First-principles data

Within DFT (PBEsol), AlB2-type ZrB2 (space group P6/mmm) (-0.5% biaxial strain in the (10-10) plane) is found to have a c-axis lattice parameter of 3.488 angstrom, a density of 6.251 g/cm3, an average nearest-neighbor distance of 2.049 angstrom, a d_min(B–first shell) of 1.815 angstrom, a longest B bond length in the first coordination shell of 1.826 angstrom and a strain perpendicular to the (10-10) plane of 0.166 %. Experimentally, unstrained ZrB2 (AlB2-type hexagonal (C32), P6/mmm) has a = 3.167, c = 3.531 Å (ceramic, X-ray diffraction). Experimentally, unstrained ZrB2 (P6/mmm) has a density of 6.09 g/cm³ (X-ray density).

Al₂NP (space group R3m) ((0001) in-plane biaxial strain of -0.8%) was studied in PBE+D3(BJ), where its c-axis lattice parameter equals 17.43 angstrom, its density equals 2.797 g/cm3, its average nearest-neighbor distance equals 2.020 angstrom, its d_min(P–first shell) equals 2.239 angstrom, its longest P bond length in the first coordination shell equals 2.332 angstrom and its strain perpendicular to the (0001) plane equals 0.369 %.

ZnSiN₂ (space group R-3m) ((11-20) in-plane biaxial strain of +1%) was studied in DFT (PBEsol), where its c-axis lattice parameter equals 15.03 angstrom, its density equals 5.820 g/cm3, its average nearest-neighbor distance equals 1.988 angstrom, its d_min(N–first shell) equals 1.914 angstrom, its longest N bond length in the first coordination shell equals 1.936 angstrom and its strain perpendicular to the (11-20) plane equals -0.421 %.

Within r2SCAN meta-GGA, NbWC (space group P4/nmm) (remark: doubtful) is found to have a c-axis lattice parameter of 7.623 angstrom and an average first-shell bond length around the W site of 2.076 angstrom.

Within DFT (PBEsol), InAlN₂ (space group P3m1) ((10-10) in-plane biaxial strain of -3.6%) is found to have a c-axis lattice parameter of 5.258 angstrom, a density of 5.700 g/cm3, an average nearest-neighbor distance of 1.922 angstrom, a d_min(N–first shell) of 1.837 angstrom, a longest N bond length in the first coordination shell of 2.134 angstrom and a strain perpendicular to the (10-10) plane of 3.058 %.

Within DFT (PBEsol), YSeH (space group P-6m2) (uniaxially strained by +0.8% along [11-20]) is found to have a c-axis lattice parameter of 3.846 angstrom, a density of 5.819 g/cm3, an average nearest-neighbor distance of 2.428 angstrom, a d_min(Se–first shell) of 2.907 angstrom, a longest Se bond length in the first coordination shell of 2.925 angstrom and an average strain perpendicular to the loading direction of -0.158 %. In the lab, unstrained YSeH (P-6m2) shows c = 3.888 Å.

Within DFT (PBEsol), SrAl4 (space group Fmmm) is found to have a c-axis lattice parameter of 11.21 angstrom, a density of 2.977 g/cm3, an average nearest-neighbor distance of 2.780 angstrom and a mean bond length at the Sr site for 16-fold coordination of 3.472 angstrom. Measurements on SrAl4 (I4/mmm) find a density of 2.948 g/cm³ (X-ray density).

Within DFT (PBEsol), GeSiC₂ (space group R3m) ((11-20) in-plane biaxial strain of -3.6%) is found to have a c-axis lattice parameter of 15.57 angstrom, a density of 4.767 g/cm3, an average nearest-neighbor distance of 1.724 angstrom, a d_min(C–first shell) of 1.552 angstrom, a longest C bond length in the first coordination shell of 1.552 angstrom and a strain perpendicular to the (11-20) plane of 1.265 %.

Within DFT (PBEsol), SnGeO4 (space group I-4m2) (-3% biaxial strain in the (100) plane) is found to have a c-axis lattice parameter of 9.414 angstrom, a density of 6.048 g/cm3, an average nearest-neighbor distance of 1.897 angstrom, a d_min(Ge–first shell) of 1.833 angstrom, a longest Ge bond length in the first coordination shell of 1.997 angstrom and a strain perpendicular to the (100) plane of 2.124 %.

Within DFT (PBEsol), AlPO4 (space group I-4) (at 8 GPa) (remark: doubtful) is found to have a c-axis lattice parameter of 7.586 angstrom.

AlBP₂ (space group P-4m2) (uniaxially strained by -1% along [100]) was studied in DFT (PBEsol), where its c-axis lattice parameter equals 5.229 angstrom, its density equals 2.658 g/cm3, its average nearest-neighbor distance equals 2.102 angstrom, its d_min(B–first shell) equals 2.030 angstrom, its longest B bond length in the first coordination shell equals 2.042 angstrom and its average strain perpendicular to the loading direction equals 0.170 %.

Within DFT (PBEsol), cristobalite-type GeO₂ (space group P4₁2₁2) (remark: doubtful) is found to have a c-axis lattice parameter of 7.185 angstrom. Measurements on GeO2 (P41212) find a = 4.99, c = 7.06 Å (α-cristobalite type).